DFT results

tetragonal lithium manganese selenide (LiMnSe₂) (P4/mmm, #123) by DFT (r2SCAN) -> volume 18.4 Å³/atom
orthorhombic lithium calcium silicate (Pmc2₁, #26) by DFT (r2SCAN) -> volume 10.5 Å³/atom [expt.: Li2CaSiO4 (I-42m): volume 10.33 Å³/atom (diffraction)]